{"compound": "niobium phosphide (NbP)", "space_group": "I41md", "method": "PBEsol", "GH [GPa]": 118.1, "Hill Young's modulus EH [GPa]": 296.9, "elastic stiffness coefficient c11 [GPa]": 350.8, "elastic stiffness coefficient c12 [GPa]": 164.7, "elastic stiffness coefficient c13 [GPa]": 133.0, "elastic stiffness coefficient c33 [GPa]": 288.0, "experiment": "C11 350 GPa (tetragonal non-centrosymmetric, single crystal, 77 K, ultrasound pulse-echo), C33 280 GPa (tetragonal, 1.8 K, ultrasound pulse-echo with density)"}
{"compound": "rock-salt titanium carbide", "space_group": "Fm-3m", "method": "RPBE", "volume per atom [Å^3/atom]": 10.4, "experiment": "volume 10.13 Å³/atom (diffraction)"}